Within r²SCAN, NiCr2O6 in P4_2/mnm, no. 136 is found to have a computed band gap of 0.00 eV.
Within r²SCAN, Hf2ZrV3Al3 in R-3m, no. 166 is found to have a computed band gap of 0.00 eV.
NaAgS in Cmcm was studied in HSEsol, where its computed band gap equals 2.57 eV.
Within HSE, TlSrTaO4 in Cmc2_1, no. 36 is found to have a computed band gap of 2.65 eV.
Within r2SCAN+rVV10, Hg3AsSe4Cl in P6_3mc, no. 186 is found to have a computed band gap of 1.37 eV.
Within HSE, LiBaBr3 in Cmcm, no. 63 is found to have a computed band gap of 5.17 eV.
Within HSE, tantalum pentaiodide in P-1, no. 2 is found to have a computed band gap of 1.74 eV.
Within HSE, BaBiF5 in P4/nmm, no. 129 is found to have a computed band gap of 6.51 eV.
ordered GeTe0.25Se0.75 in R-3m, no. 166 was studied in r2SCAN+rVV10, where its computed band gap equals 0.10 eV.
Tl3SbSe3 in R3m, no. 160 was studied in HSE, where its computed band gap equals 0.61 eV.
LaMgBi in I4/mmm was studied in r²SCAN, where its computed band gap equals 0.00 eV.
BaAu2P4 in Fddd, no. 70 was studied in DD-r2SCANH with spin-orbit coupling, where its computed band gap equals 0.84 eV.
Within HSE, NaBiTi2O6 in P4mm is found to have a computed band gap of 3.15 eV. As measured, Na0.5Bi0.5TiO3 (alloy, R3c) has an optical gap of 3.03 eV (ceramic, direct-gap Tauc extrapolation, UV-visible Tauc plot).
Within an optimally tuned hybrid with spin-orbit coupling, MgAl2Se4 in R-3m, no. 166 is found to have a computed band gap of 2.75 eV.
Within DD-r2SCANH with spin-orbit coupling, NaLu2PS2 in R-3m, no. 166 is found to have a computed band gap of 1.54 eV.
Tl3BaCl5 in I4/mmm was studied in an optimally tuned hybrid with spin-orbit coupling, where its computed band gap equals 4.49 eV.
Cs2RbAu3As2 in R-3m, no. 166 was studied in HSE, where its computed band gap equals 1.82 eV.
copper gallium telluride in P-4m2, no. 115 was studied in HSE06 with spin-orbit coupling, where its computed band gap equals 0.45 eV. As measured, CuGaTe2 (I-42d) has a band gap of 1.2 eV.
Cs4TlSbCl12 in P4/mmm was studied in HSE, where its computed band gap equals 1.83 eV.
Within GGA-PBEsol, lithium iron nitride in Ibam, no. 72 is found to have a computed band gap of 0.69 eV.
Within GW (G0W0 from r2SCAN), CdB2O4 in Ama2 (start: r²SCAN) is found to have a computed band gap of 6.19 eV.
MnPtF6 in R-3, no. 148 was studied in r2SCAN+U, where its computed band gap equals 2.27 eV.
Within HSE, KCuF4 in I4/mcm, no. 140 is found to have a computed band gap of 4.24 eV.
Within r²SCAN, Be2Ga2Te5 in C2, no. 5 is found to have a computed band gap of 1.51 eV.
Within G0W0 with spin-orbit coupling, Sr2AsBr in R-3m, no. 166 is found to have a computed band gap of 2.50 eV.
Mn2MoO5 in I4_1/amd, no. 141 was studied in r2SCAN+U, where its computed band gap equals 1.43 eV.
cesium aluminate in Fd-3m, no. 227 was studied in HSE, where its computed band gap equals 6.22 eV.
Sr2PI2 in C2/m was studied in HSE, where its computed band gap equals 1.74 eV.
Within r2SCANh, Zr2ON2 in Ibca is found to have a computed band gap of 2.69 eV.
Within r2SCAN+U, MgMn(BO3)2 in R-3 is found to have a computed band gap of 2.60 eV.
Sr4Cr5O9 in Cmmm, no. 65 was studied in r²SCAN, where its computed band gap equals 0.70 eV.
Within r2SCAN+rVV10, MnS in P42/mnm is found to have a computed band gap of 2.06 eV.